Simulation summary

formula  space group  system  method  remark  result  measured
Pb2Ge3SeTe4  Imm2  -  r²SCAN  -  mean electron mass 0.18 electron masses  -
In2Al3AsBi4  R3m  on the lattice of In2Al3AsSb4  HSE06  -  density of states within about 0.2 eV of the Fermi level 0.032 states/eV per atom  -
Pd9InSn2  P-3m1  -  HSE06  -  bulk modulus 161 GPa  -
ZnMoO4 (zinc molybdate)  P21/c  -  HSE06  -  theoretical band gap 5.79 eV  ZnMoO4 (wolframite, P2/c): band gap = 3.22 eV
RhAu2Zn3  P4/mmm  -  MACE-MPA-0 (machine-learned potential)  -  shear modulus (Hill average) 29.72 GPa; Young's modulus (Hill average) 82.78 GPa; elastic constant C11 150.6 GPa; elastic constant C12 115.4 GPa; elastic constant C13 122.8 GPa; elastic constant C33 135.5 GPa  -
Zr2SnS2Se4  P3m1  under uniaxial strain of -2.4% in the [11-20] direction  r²SCAN+D3(BJ)  -  energy relative to the unstrained cell 5.429 meV/atom; uniaxial stress, positive in tension -2.993 GPa  -
CsRbK2Au2Sb2  Pm  -0.5% (001) biaxial strain  PBEsol  -  energy relative to the unstrained cell 0.076 meV/atom; mean in-plane stress, positive in tension -0.067 GPa  -
Au6Sb3Te2Se  Cm  -  PBEsol  -  density 11.51 g/cm³; mean distance to the nearest neighbour 2.709 Å; lattice constant a 7.074 Å; lattice constant b 12.22 Å; lattice constant c 6.708 Å; β of the conventional cell 110.5 °  -
Al6ZrSn  Amm2  -  PET-OMat-S (machine-learned potential)  -  lowest optical phonon at the zone centre (negative if imaginary) 53.59 cm⁻¹  -
AuAg2Zn  P4/mmm  -  r²SCAN  -  volume 16.5 Å³ per atom  -
alpha-bismuth oxide  P21/c  +1.6% (001) biaxial strain  evGW0@PBEsol  -  theoretical smallest direct gap 3.588 eV  unstrained Bi2O3 (β, tetragonal, P-421c): band gap = 2.58 eV
CsCaScF6  P-6  -  LDA  -  mean electronic relative permittivity 2.783; long-wavelength refractive index (mean over directions) 1.668; birefringence (extraordinary less ordinary index) 0.073; lowest optical phonon at the zone centre (negative if imaginary) 80.58 cm⁻¹  -
Na4Br2IClF4  Amm2  -  SevenNet-l3i5 (machine-learned potential)  -  shear modulus (Hill average) 7.99 GPa; Young's modulus (Hill average) 20.76 GPa; Poisson's ratio (Hill average) 0.299; longitudinal speed of sound in a polycrystal 2.940 km/s; transverse speed of sound in a polycrystal 1.573 km/s; elastic Debye temperature 189.6 K  -
Ca2CdNSb  P4/mmm  -  PET-MAD-S 1.6 (machine-learned potential)  -  bulk modulus 64 GPa  -
2H-gold  -  under uniaxial strain of -0.5% in the [11-20] direction  r²SCAN+D3(BJ)  -  volume 17.2 Å³ per atom  unstrained Au (P63/mmc): volume = 17.77 Å³/atom (diffraction)
Mg2Cd2HgTe5  Imm2  (100) biaxial strain, ε∥ = +1.6%, ε⊥ = 0  r²SCAN  -  mean distance to the nearest neighbour 2.841 Å; shortest distance from Hg to its first shell of neighbours 2.875 Å; longest distance from Hg to its first shell of neighbours 2.884 Å  -
PbGe3O8  P2/m  -  TPSSh  -  theoretical smallest direct gap 1.450 eV  -
ZrAuLi2  Pmm2  -  HSE06  doubtful: it includes the strain energy of another functional's geometry  energy of formation -0.16 eV per atom  -
TaWGeSi3  P4mm  (100) biaxial strain, ε∥ = +1.6%, ε⊥ = 0  HSE06  -  density of states within about 0.2 eV of the Fermi level 0.193 states/eV per atom; energy relative to the unstrained cell 10.88 meV/atom; mean in-plane stress, positive in tension 7.367 GPa  -
In4NAs3  P3m1  on the lattice of In4NP3  r²SCAN  without LO-TO splitting  top optical phonon 537 cm⁻¹  -
In2Ga2PSb3  Cm  at 4.5 GPa  PBEsol  -  volume 27.0 Å³ per atom  -
TiTaRu4Al2  P4/mmm  -  GAM  -  volume 14.3 Å³ per atom  -
SrZrP2O8  P-3m1  -  SevenNet-0 (machine-learned potential)  -  energy of formation -2.83 eV per atom  -
RaSrSeTe  R3m  -  PET-MAD-S 1.6 (machine-learned potential)  -  lowest optical phonon at the zone centre (negative if imaginary) 58.37 cm⁻¹  -
TlHI2  I4/mcm  -  TPSS  -  theoretical band gap 2.22 eV  -
Ag4NiAu  P4/mmm  -  r²SCAN+rVV10  -  density of states within about 0.2 eV of the Fermi level 0.419 states/eV per atom  -
Ti3Pb  Cmcm  -  PBEsol  -  energy of formation -0.12 eV per atom  -
TiNbMoGa  Cmm2  -  MS-PBEl  -  density of states within about 0.4 eV of the Fermi level 0.507 states/eV per atom  -
zinc-blende BeS  F-43m  -1% uniaxial strain along [001]  r²SCAN  -  theoretical smallest direct gap 6.208 eV  -
TiPtGe  P-6m2  -  HSE06  doubtful  mean Fermi velocity 2.716 10⁵ m/s  -
RbMgZnBO3Br2  R3  -  PBEsol  -  volume 23.5 Å³ per atom  -
VNi  P4/mmm  -  HSE06  -  lowest optical phonon at the zone centre (negative if imaginary) 198.9 cm⁻¹  -